Computed values

When scandium zirconium carbide (Sc8ZrC6) (space group R-3) (P = 1.5 GPa) is calculated with PET-OMat-S (machine-learned potential), the volume is 15.8 Å³/atom.

We ran r2SCAN on thallium selenide (Tl2Se5) (space group C2/m) and found that its volume is 28.6 Å³/atom.

When MoF6 (space group Im-3m) (at 6 GPa) is calculated with LDA, the volume is 14.1 Å³/atom. In the lab, MoF6 (Pnma) at ambient pressure shows a volume of 14.16 Å³/atom (diffraction).

When Na2LaYTe4 (space group P2/m) is calculated with r2SCAN, the volume is 33.3 Å³/atom.

We ran LDA on bcc Ag (+2.4% strain applied along the [001] axis) and found that its volume is 16.3 Å³/atom. Measurements on unstrained Ag (Fm-3m) find a volume of 16.87 Å³/atom (diffraction).

When Ti2GaC MAX phase (-2.4% strain applied along the [0001] axis) is calculated with PET-OMAD-S (machine-learned potential), the volume is 13.1 Å³/atom.

When Hf2ZrS3Te3 (space group P3m1) is calculated with rev-vdW-DF2, the volume is 25.8 Å³/atom.

When Ba4Pd4Li3AuZn4 (space group R3m) is calculated with BEEF-vdW, the volume is 25.6 Å³/atom.

When magnesium titanium oxide (Mg6TiO8) (space group Fm-3m) is calculated with TM, the volume is 10.0 Å³/atom.

When Cu6SnMoS8 (space group F-43m) (at 6 GPa) is calculated with PBEsol, the volume is 17.8 Å³/atom.

We ran SevenNet-l3i5 (machine-learned potential) on intermetallic LiYbCd (space group P-6m2) (-1.5% strain applied along the [11-20] axis) and found that its volume is 25.9 Å³/atom.

We ran PBEsol on strontium copper oxide (SrCu2O3) (space group Pmmn) (P = 10 GPa) and found that its volume is 11.9 Å³/atom.

When intermetallic TiPt3 (space group Pmmn) is calculated with PET-OMat-S (machine-learned potential), the volume is 15.4 Å³/atom. Experiment gives TiPt3 (P-3m1) a volume of 14.61 Å³/atom (diffraction).

We ran PBEsol on Au2Cu3 (space group I4/mmm) and found that its volume is 13.6 Å³/atom.

We ran rev-vdW-DF2 on hafnium titanium selenide (Hf2TiSe6) (space group C2/m) and found that its volume is 24.5 Å³/atom.

We ran vdW-DF2 on AgInS2 (space group R-3m) and found that its volume is 22.6 Å³/atom. In experiments on it, the volume is 19.76 Å³/atom (diffraction).

When bismuth indium sulfide (Bi3InS6) (space group R3m) is calculated with rev-vdW-DF2, the volume is 25.1 Å³/atom.

We ran MEAM (force field) on intermetallic MoPd7 (space group I4/mmm) ((100) in-plane biaxial strain of -0.75%) and found that its volume is 14.7 Å³/atom.

When rubidium chloride (RbCl) (space group R3m) is calculated with r²SCAN+D3(BJ)-ATM, the volume is 35.4 Å³/atom. In experiments on RbCl (Fm-3m), the volume is 35.60 Å³/atom (diffraction).

We ran PBEsol on zirconium ruthenium silicide (ZrRuSi) (space group Pnma) (+2.4% strain applied along the [001] axis) and found that its volume is 15.9 Å³/atom. Experimentally, unstrained ZrRuSi (P-62m) has a volume of 15.78 Å³/atom (diffraction).

When Pb4SSe2Te (space group P2/m) is calculated with PET-OMAD-S (machine-learned potential), the volume is 29.1 Å³/atom.

When intermetallic Mo2W3Ni (space group Amm2) (P = 8 GPa) is calculated with SevenNet-l3i5 (machine-learned potential), the volume is 14.9 Å³/atom.

When molybdenum tin selenide (Mo15Sn2Se19) (space group R-3c) ((0001) in-plane biaxial strain of -2%) is calculated with HSE06, the volume is 21.7 Å³/atom.

We ran r2SCAN on V6GeSn (space group Pm-3) (at 6 GPa) and found that its volume is 13.8 Å³/atom.

We ran PBEsol on GaAlSTeSe (space group P1) (ordering with P1 symmetry, 36% of pairs unlike) and found that its volume is 25.9 Å³/atom.

We ran SevenNet-l3i5 (machine-learned potential) on TiMo4 (space group C2/m) (+3% biaxial strain in the (010) plane) and found that its volume is 16.2 Å³/atom.

When Rh (space group Fm-3m) is calculated with MACE-MPA-0 (machine-learned potential), the volume is 14.1 Å³/atom. When Rh (Fm-3m) is measured, the volume is 13.75 Å³/atom (diffraction).

When gallium hafnium zirconium nitride (GaHfZr2N4) (space group P2/m) is calculated with r2SCAN, the volume is 11.4 Å³/atom.

When BeSiSb2 (space group Amm2) is calculated with MS1, the volume is 24.7 Å³/atom.

We ran r2SCAN on ordered Hf0.25Zr0.75O2 (space group I-42m) ((100) in-plane biaxial strain of +0.75%) and found that its volume is 11.4 Å³/atom.

When Nb2Co3Zn2 (space group R-3m) (no spin) is calculated with PBEsol, the volume is 13.6 Å³/atom.

We ran PET-OMat-S (machine-learned potential) on intermetallic Ni4Cu5Sn3 (space group P3m1) ((11-20) in-plane biaxial strain of +1%) and found that its volume is 13.8 Å³/atom.